Simulation summary

KCe(CO3)2 (C2/c) / r2SCAN+U / volume: 14.2 Å³ per atom
ZrPd4Sb (Cmmm) / r²SCAN / volume: 16.8 Å³ per atom
Sc2Pt4Al3 (Cmce) / r²SCAN / volume: 16.5 Å³ per atom
hexagonal SbCl5 (P63/mmc, No. 194) / r2SCAN+rVV10 / volume: 30.6 Å³ per atom [experiment: volume = 31.50 Å³/atom (diffraction)]
orthorhombic Sr2RhPdIn4 (Amm2, No. 38) / r²SCAN / volume: 24.4 Å³ per atom
monoclinic Pb2NbO2(SeO3)2Br (P21, No. 4) / r²SCAN / volume: 17.0 Å³ per atom
tetragonal DyNi9In2 (P4/mbm, No. 127) / r²SCAN / volume: 13.3 Å³ per atom
trigonal Sr2CuZnO2Se2 (P3m1, No. 156) / r²SCAN / volume: 20.2 Å³ per atom
La2Au4AlSi3 (P-4m2) / r²SCAN / volume: 19.8 Å³ per atom
tetragonal Y5Mg4Ru (P4/mmm, No. 123) / r²SCAN / volume: 25.9 Å³ per atom
rhombohedral MgCr3VS8 (R3m, No. 160) / r²SCAN / volume: 18.8 Å³ per atom
orthorhombic SrZnInGa2 (Imm2, No. 44) / r²SCAN / volume: 22.2 Å³ per atom